First-principles data

Formula	Symmetry	Case	Theory	Remark	Result	measured
ordered AlAs₀.₅Sb₀.₅	No. 115	-	PET-OMAD-S+D3(BJ) (machine-learned potential)	-	Hill shear modulus 32.55 GPa; VRH-averaged elastic modulus E 83.18 GPa; stiffness matrix element C11 111.5 GPa; stiffness matrix element C12 26.36 GPa; stiffness matrix element C13 48.58 GPa; stiffness matrix element C33 91.53 GPa	-
BAlSb₂	No. 160	-	DFT-PBE	-	Hill shear modulus 40.36 GPa; VRH-averaged elastic modulus E 99.39 GPa; stiffness matrix element C11 111.0 GPa; stiffness matrix element C12 30.77 GPa; stiffness matrix element C13 30.92 GPa; stiffness matrix element C33 153.7 GPa	-
TiSi₄C₅	No. 44	-	PET-MAD-S 1.6 (machine-learned potential)	-	Hill shear modulus 129.9 GPa; VRH-averaged elastic modulus E 322.4 GPa; isotropic Poisson ratio (VRH) 0.241; longitudinal acoustic velocity (polycrystalline average) 10.63 km/s; transverse elastic wave velocity in the polycrystal 6.211 km/s; Θ_D (elastic) 926.0 K	-
YSc3AlN5	R3m	-	PET-MAD-S 1.6 (machine-learned potential)	-	Hill shear modulus 142.2 GPa; VRH-averaged elastic modulus E 342.6 GPa; stiffness matrix element C11 384.0 GPa; stiffness matrix element C12 111.7 GPa; stiffness matrix element C13 79.88 GPa; stiffness matrix element C33 427.2 GPa	-
Nb₂Pt₃Co₃	No. 115	-	MACE-MPA-0 (machine-learned potential)	-	Hill shear modulus 114.0 GPa; VRH-averaged elastic modulus E 297.9 GPa; stiffness matrix element C11 365.7 GPa; stiffness matrix element C12 209.8 GPa; stiffness matrix element C13 193.3 GPa; stiffness matrix element C33 388.3 GPa	-
CdHgTe2	P-4m2	-	DFT-PBE	doubtful	Hill shear modulus 11.65 GPa; VRH-averaged elastic modulus E 31.41 GPa; stiffness matrix element C11 52.95 GPa; stiffness matrix element C12 20.38 GPa; stiffness matrix element C13 29.57 GPa; stiffness matrix element C33 44.54 GPa	-
Ti₄CoAl₇	No. 44	-	EAM (force field)	-	Hill shear modulus 29.21 GPa; VRH-averaged elastic modulus E 77.24 GPa	-
CoNiCu	No. 5	-	MACE-MPA-0 (machine-learned potential)	-	Hill shear modulus 82.13 GPa; VRH-averaged elastic modulus E 213.4 GPa; isotropic Poisson ratio (VRH) 0.299; longitudinal acoustic velocity (polycrystalline average) 5.671 km/s; transverse elastic wave velocity in the polycrystal 3.037 km/s; Θ_D (elastic) 450.5 K	-
PbCaH₄	No. 31	-	PET-OMat-S (machine-learned potential)	-	Hill shear modulus 19.91 GPa; VRH-averaged elastic modulus E 50.53 GPa; isotropic Poisson ratio (VRH) 0.269; longitudinal acoustic velocity (polycrystalline average) 3.446 km/s; transverse elastic wave velocity in the polycrystal 1.938 km/s; Θ_D (elastic) 272.2 K	-
In₂ScAlO₄	No. 164	-	revPBE	doubtful	Hill shear modulus 59.06 GPa; VRH-averaged elastic modulus E 151.3 GPa; stiffness matrix element C11 207.9 GPa; stiffness matrix element C12 78.72 GPa; stiffness matrix element C13 35.67 GPa; stiffness matrix element C33 329.4 GPa	-
w-boron nitride	No. 186	-	DFT-PBEsol	-	Hill shear modulus 389.2 GPa; VRH-averaged elastic modulus E 873.6 GPa; stiffness matrix element C11 948.9 GPa; stiffness matrix element C12 138.6 GPa; stiffness matrix element C13 61.02 GPa	BN (cubic, F-43m): shear modulus 409 GPa; BN (α, P63/mmc): Young's modulus 84.83 GPa (ceramic, 298 K, hot-pressed, parallel to pressing direction)
ordered W₀.₅Mo₀.₅O₂	No. 8	-	PET-OMat-S+D3(BJ) (machine-learned potential)	-	Hill shear modulus 58.02 GPa; VRH-averaged elastic modulus E 146.6 GPa; isotropic Poisson ratio (VRH) 0.263	-
HgZnSeTe	No. 160	-	DFT-PBEsol	-	Hill shear modulus 18.79 GPa; VRH-averaged elastic modulus E 50.19 GPa; stiffness matrix element C11 80.08 GPa; stiffness matrix element C12 37.41 GPa; stiffness matrix element C13 33.64 GPa; stiffness matrix element C33 88.81 GPa	-
ordered In₀.₅Al₀.₅N	No. 156	-	DFT-PBE	-	Hill shear modulus 75.44 GPa; VRH-averaged elastic modulus E 194.0 GPa; stiffness matrix element C11 252.0 GPa; stiffness matrix element C12 99.42 GPa; stiffness matrix element C13 85.42 GPa	-
Ga3AlSb2As2	Cm	-	DFT-PBE	-	Hill shear modulus 31.16 GPa; VRH-averaged elastic modulus E 77.77 GPa	-
ordered HgS₀.₅Se₀.₅	No. 115	-	DFT-PBE	doubtful	Hill shear modulus 13.53 GPa; VRH-averaged elastic modulus E 36.99 GPa; stiffness matrix element C11 70.41 GPa; stiffness matrix element C12 27.53 GPa; stiffness matrix element C13 41.31 GPa; stiffness matrix element C33 56.65 GPa	-
LiSnTeSe	R3m	-	PET-OMat-S (machine-learned potential)	-	Hill shear modulus 19.25 GPa; VRH-averaged elastic modulus E 48.44 GPa; stiffness matrix element C11 63.86 GPa; stiffness matrix element C12 27.84 GPa; stiffness matrix element C13 16.69 GPa; stiffness matrix element C33 53.81 GPa	-
Zr2TiS6	P-3m1	-	MACE-MPA-0 (machine-learned potential)	-	Hill shear modulus 51.13 GPa; VRH-averaged elastic modulus E 129.3 GPa; stiffness matrix element C11 250.5 GPa; stiffness matrix element C12 54.99 GPa; stiffness matrix element C13 26.89 GPa; stiffness matrix element C33 143.7 GPa	-
ordered GaSb₀.₈As₀.₂	No. 119	-	PET-MAD-S 1.6 (machine-learned potential)	-	Hill shear modulus 31.92 GPa; VRH-averaged elastic modulus E 79.38 GPa; stiffness matrix element C11 99.17 GPa; stiffness matrix element C12 18.16 GPa; stiffness matrix element C13 37.01 GPa; stiffness matrix element C33 81.72 GPa	-
GaAlAsSb	No. 160	-	PET-OMat-S (machine-learned potential)	-	Hill shear modulus 32.48 GPa; VRH-averaged elastic modulus E 81.40 GPa; stiffness matrix element C11 105.6 GPa; stiffness matrix element C12 33.53 GPa; stiffness matrix element C13 26.65 GPa; stiffness matrix element C33 110.0 GPa	-
Na₂TaNbO₆	No. 146	-	MACE-MPA-0 (machine-learned potential)	-	Hill shear modulus 57.72 GPa; VRH-averaged elastic modulus E 147.5 GPa; stiffness matrix element C11 208.5 GPa; stiffness matrix element C12 68.78 GPa; stiffness matrix element C13 64.25 GPa; stiffness matrix element C33 186.9 GPa	-
InGaAlSb₃	No. 156	-	DFT-PBEsol	doubtful	Hill shear modulus 20.54 GPa; VRH-averaged elastic modulus E 54.01 GPa; stiffness matrix element C11 76.01 GPa; stiffness matrix element C12 43.28 GPa; stiffness matrix element C13 26.52 GPa; stiffness matrix element C33 92.66 GPa	-
ordered Cd₀.₅Hg₀.₅Se	No. 31	-	PET-MAD-S 1.6 (machine-learned potential)	-	Hill shear modulus 14.57 GPa; VRH-averaged elastic modulus E 39.64 GPa; isotropic Poisson ratio (VRH) 0.361; longitudinal acoustic velocity (polycrystalline average) 3.166 km/s; transverse elastic wave velocity in the polycrystal 1.478 km/s; Θ_D (elastic) 160.7 K	-
MgCoO₂	No. 166	-	PET-OMat-S (machine-learned potential)	-	Hill shear modulus 102.4 GPa; VRH-averaged elastic modulus E 248.6 GPa; stiffness matrix element C11 289.7 GPa; stiffness matrix element C12 78.21 GPa; stiffness matrix element C13 66.63 GPa; stiffness matrix element C33 301.1 GPa	-
CuGaCd	No. 47	-	PET-OMAD-S (machine-learned potential)	-	Hill shear modulus 29.92 GPa; VRH-averaged elastic modulus E 79.59 GPa; isotropic Poisson ratio (VRH) 0.330; longitudinal acoustic velocity (polycrystalline average) 3.901 km/s; transverse elastic wave velocity in the polycrystal 1.966 km/s; Θ_D (elastic) 252.5 K	-
Rb₈GaNbO₈	No. 12	-	SevenNet-l3i5 (machine-learned potential)	-	Hill shear modulus 6.67 GPa; VRH-averaged elastic modulus E 17.69 GPa; isotropic Poisson ratio (VRH) 0.326; longitudinal acoustic velocity (polycrystalline average) 2.591 km/s; transverse elastic wave velocity in the polycrystal 1.315 km/s; Θ_D (elastic) 153.6 K	-
gallium nitride	-	-	DFT-PBEsol	-	Hill shear modulus 108.2 GPa; VRH-averaged elastic modulus E 272.4 GPa; stiffness matrix element C11 345.9 GPa; stiffness matrix element C12 127.1 GPa; stiffness matrix element C13 91.56 GPa	shear modulus 121 GPa (hexagonal, Voigt average of measured single-crystal stiffnesses), Young's modulus 294 GPa, C11 374 GPa (wurtzite), C12 145 GPa (single crystal, 300 K), C13 106 GPa (wurtzite)
marcasite ruthenium diphosphide	-	-	PET-MAD-S 1.6 (machine-learned potential)	-	Hill shear modulus 122.1 GPa; VRH-averaged elastic modulus E 281.6 GPa; isotropic Poisson ratio (VRH) 0.153; longitudinal acoustic velocity (polycrystalline average) 6.955 km/s; transverse elastic wave velocity in the polycrystal 4.450 km/s; Θ_D (elastic) 595.0 K	-
GaBP₂	No. 115	on the lattice of InBP2	MACE-MPA-0 (machine-learned potential)	-	Hill shear modulus 35.68 GPa; VRH-averaged elastic modulus E 85.82 GPa; stiffness matrix element C11 111.3 GPa; stiffness matrix element C12 9.87 GPa; stiffness matrix element C13 27.64 GPa; stiffness matrix element C33 81.19 GPa	-
rubidium hydride	No. 225	on the lattice of CsH	DFT-PBE	-	Hill shear modulus 5.74 GPa; VRH-averaged elastic modulus E 12.73 GPa; stiffness matrix element C11 10.00 GPa; stiffness matrix element C12 3.15 GPa; stiffness matrix element C44 8.11 GPa	-
Re2N3F3	C2	-	PET-MAD-S 1.6 (machine-learned potential)	-	Hill shear modulus 51.68 GPa; VRH-averaged elastic modulus E 129.8 GPa	-
Cd₄P₂Se	No. 187	-	PET-OMAD-S (machine-learned potential)	-	Hill shear modulus 10.54 GPa; VRH-averaged elastic modulus E 29.40 GPa; stiffness matrix element C11 88.70 GPa; stiffness matrix element C12 52.97 GPa; stiffness matrix element C13 21.51 GPa; stiffness matrix element C33 64.37 GPa	-